CuP2 (P2_1/c) by r²SCAN+D3 => formation energy -0.17 eV per atom [measured: formation enthalpy = -29 kcal/mol (298 K)]
YbTe (Fm-3m) by RPBE (remark: without LO-TO splitting) => highest zone-center phonon frequency 100 cm⁻¹ [measured: zone-centre TO phonon = 98 cm⁻¹ (IR)]
Cr2O3 (R-3c) by BEEF-vdW => isotropic shear modulus 102 GPa, isotropic Young's modulus 260 GPa, isotropic Poisson's ratio 0.280, elastic constant C11 309 GPa, elastic constant C12 123 GPa, elastic constant C13 152 GPa [measured: shear modulus = 123.2 GPa (α-Al2O3 type (trigonal), single crystal, 293 K, Hill average, ultrasonic pulse), Young's modulus = 283 GPa (bulk oxide), Poisson's ratio = 0.266 (isotropic average of measured elastic constants), C11 = 374 GPa (single crystal), C12 = 148 GPa (single crystal), C13 = 175 GPa (single crystal)]
CeCu2Si2 (I4/mmm) by DFT-PBE => bulk modulus 114 GPa [measured: bulk modulus = 125 GPa]